DFT results

- molybdomenite (PbSeO3), ultrathin sheet, 2 layers thick: vdW-DF2 cleavage energy 1.00 J/m2
- WMoO6 [Pmc21], ultrathin sheet, 1L: r2SCAN+rVV10 cleavage energy 0.43 J/m2
- Hf2TiSnS8 [Cm], sheet, 1 layer: PBE+D3(BJ) mean electron effective mass 0.36 m_e
- θ-Al2O3 [C2/m]: revPBE+D3(BJ) theoretical widest gap near the Fermi level 4.688 eV, theoretical gap between filled and empty levels 4.688 eV; vs experiment: band gap = 7.4 eV (θ)
- GaAl2N3 [P-3m1], (11-20)-oriented surface, slab thickness = 8.7 Å: r2SCAN+rVV10 ionization energy 4.88 eV
- SnGeO4 [P-421m], tantalum replacing tin, 1/4 substitution: SevenNet-0 (machine-learned potential) substitution energy -3.20 eV
- KNa2SbS4 [I-42m], (001)-oriented surface, slab thickness = 7.8 Å: GGA-PBE theoretical band gap 2.44 eV
- IrPtSi2 [Pmn21]: PET-MAD-S 1.6 (machine-learned potential) volume 14.6 Å³/atom
- HfZr2N3 [P-3m1], (10-10)-oriented surface, slab thickness = 8.3 Å: GGA-PBEsol surface energy 2.85 J/m2
- OsRu3GeSn3 [P1]: GGA-PBEsol density 11.75 g/cm³, mean distance to the nearest neighbour 2.558 Å, lattice constant a 5.055 Å, lattice constant b 5.078 Å, lattice constant c 5.079 Å, mean distance from Ru to its 13 nearest neighbours 2.903 Å
- In2GaAsSb2 [Imm2], (010)-oriented surface, slab thickness = 13.3 Å: DFT-LDA theoretical band gap 0.00 eV
- FeCoPt [Imm2]: EAM (force field) bulk modulus 194 GPa
- KMgP [P4/nmm], barium replacing potassium, 1/8 substitution: RPBE (remark: doubtful: it includes the strain energy of another functional's geometry) substitution energy 0.47 eV
- Sc2Nb2AuAg [Cm], (010)-oriented surface, slab thickness = 9.1 Å: r²SCAN work function 3.58 eV
- Mg2Hg3STe4 [Cm], neutral magnesium vacancy (next to 4 Te), 30-atom simulation cell: GGA-PBE (remark: doubtful) net spin moment of the cell 0.280 μB, largest spin moment on one atom 0.031 μB
- Ta3B4 [Immm], neutral tantalum vacancy (7-fold site), 35-atom simulation cell: GGA-PBEsol density of states within about 0.4 eV of the Fermi level 0.205 states/eV per atom
- PtNiGa2 [P4/mmm]: GGA-PBEsol formation energy -0.45 eV/atom
- MgSnN2 [R3m]: r2SCAN+rVV10 (remark: doubtful: so small a gap may close between the k-points) theoretical band gap 0.02 eV; vs experiment: MgSnN2 (alloy, Fm-3m): band gap = 2.3 eV
- Ge2SiN4 [Cc], neutral interstitial lithium, pure-element reservoirs, 28-atom supercell: MACE-MPA-0 (machine-learned potential) formation energy 1.07 eV
- Cs6Cu2SO [P-3m1]: SevenNet-l3i5 (machine-learned potential) shear modulus (Hill average) 2.22 GPa, Young's modulus (Hill average) 5.66 GPa, highest zone-centre vibration of the computed cell 202.4 cm⁻¹
- rock-salt HfN: r²SCAN bulk modulus 292 GPa; vs experiment: bulk modulus = 306 GPa (rock salt)
- Ti3MnO8 [P63mc], Sn substituting for Ti, 1 in 6: GGA-PBE net spin moment of the cell 6.001 μB, largest spin moment on one atom 2.775 μB
- AlNO4 [I-4], (100)-oriented surface, slab thickness = 4.6 Å: PBE+D3 electron affinity 4.61 eV
- NaP2BiSe6 [P21]: GGA-PBE formation energy -0.36 eV/atom
- sinoite (Si2N2O): DFT-LDA theoretical band gap 5.12 eV
- HfZrO4 [P-4m2], neutral antisite hafnium on the zirconium sublattice, 24-atom simulation cell: r²SCAN theoretical widest gap near the Fermi level 4.888 eV, theoretical gap between filled and empty levels 4.888 eV
- CoPt [Pmma], (001)-oriented surface, slab thickness = 18.2 Å: GGA-PBEsol net magnetic moment 1.17 μB/atom
- VCo2Al [Fm-3m]: r²SCAN density of states within about 0.2 eV of the Fermi level 0.311 states/eV per atom, mean Fermi velocity 3.182 10⁵ m/s, spin polarisation near the Fermi level 98.12 %, largest spin moment on one atom 1.101 μB; vs experiment: ordered moment = 0.92 μB (for Co)
- alpha-cristobalite SiO2, (001)-oriented surface, slab thickness = 5.3 Å: DFT-LDA (remark: doubtful: it includes the strain energy of another functional's geometry) surface energy 2.16 J/m2; vs experiment: SiO2 (amorphous): mean surface energy = 0.259 J/m² (296 K, surface enthalpy, dried precipitated silica gel, heat of solution calorimetry)
- Hf2ZrCN2 [P-3m1], (10-10)-oriented surface, slab thickness = 8.4 Å: r²SCAN density of states within about 0.2 eV of the Fermi level 0.315 states/eV per atom
- Sc2LaAlO6 [R3], tin replacing aluminum, 1/4 substitution: WC net spin moment of the cell 1 μB, largest spin moment on one atom 0.329 μB
- rutile-type RhO2, (100)-oriented surface, slab thickness = 8.9 Å: GGA-PBEsol work function 6.35 eV